Simulation summary

r2SCAN+rVV10 gives orthorhombic gallium aluminum molybdenum telluride GaAl2MoTe6 (space group Pnma) a largest atomic magnetic moment of 1.04 μ_B, a μ_0M_s of 0.00 T and a lowest energy among non-FM spin configurations, referenced to FM of -102 meV per magnetic atom.
HSE06 with spin-orbit coupling predicts that orthorhombic PoSeTe (space group Pmn21) has an offset of the lowest direct bandgap above the fundamental bandgap (HSE06 hybrid functional with spin–orbit interaction) of 0.10 eV, a HSE06 band gap reduction due to spin-orbit coupling of 0.09 eV and a HSE06 band gap without SOC of 1.08 eV.
DFT (r2SCAN) gives rhombohedral platinum gallium oxide PtGaO2 (space group R-3m) a volume per atom of 11.2 Å³/atom.
the learned potential PET-MAD, at its own relaxed structure and not DFT's predicts that monoclinic gold zirconium titanium oxide Au2ZrTiO5 (space group Cm) has a V_0 (MLIP-relaxed structure) of 13.51 Å³/atom, a MLIP formation energy (MLIP-relaxed structures) of -1.936 eV atom⁻¹ and a ML-potential decomposition energy (negative if stable, all structures relaxed with the same potential) of 457 meV/atom.
In the lab, KFeO2 (Pbca) shows an ordered moment of 3.91 μB (for Fe, neutron powder diffraction). r2SCAN+U gives orthorhombic potassium iron oxide KFeO2 (space group Pna21) a largest atomic magnetic moment of 3.70 μ_B, a μ_0M_s of 0.00 T and a lowest energy among non-FM spin configurations, referenced to FM of -297 meV per magnetic atom.
r2SCAN+rVV10 gives orthorhombic chromium ruthenium telluride CrRuTe3 (space group Pmn21) (remark: the magnetic order is undecided) a magnetic moment per atom of 0.78 μB/atom.
DFT (r2SCAN) gives Fe3CoAl6 (space group P4/mmm) (remark: the magnetic order is undecided) a magnetic moment per atom of 0.10 μB/atom.
r2SCAN+rVV10 predicts that cubic iridium vanadium oxide IrV2O7 (space group Pa-3) has a magnetic moment per atom of 0.10 μB/atom.
hybrid DFT (HSE06) predicts that BiMnSiO5 (space group C2/c) has an enthalpy of formation of -2.05 eV atom⁻¹.
r2SCAN+U predicts that monoclinic AlB3Mo2O9 (space group C2/c) has a largest atomic magnetic moment of 1.75 μ_B, a μ_0M_s of 0.00 T and a lowest energy among non-FM spin configurations, referenced to FM of -10 meV per magnetic atom.
DFT (r2SCAN) predicts that monoclinic hafnium molybdenum oxide HfMo2O5 (space group C2/c) has an enthalpy of formation of -2.55 eV atom⁻¹.
r2SCAN+rVV10 gives a (013) slab of orthorhombic Cr2SSe2 (space group Pna21) (remark: may be polar) a surface energy of 0.84 J m-2.
r2SCAN+rVV10 predicts that a (100) slab of cubic LiCdIn3Bi4 intermetallic (space group P-43m) has a surface energy of 0.49 J m-2.
r2SCAN+rVV10 gives the (11-20) surface of InAlTe2 (space group R3m) a surface energy of 0.64 J m-2.
hybrid DFT (HSE06) predicts that AgMg2(PO4)2 (space group I4cm) has a theoretical E_gap of 2.36 eV.
DFT (r2SCAN) predicts that a (100) slab of orthorhombic AsLi4N3 (space group Ibca) (remark: may be polar) has a surface energy of 1.39 J m-2.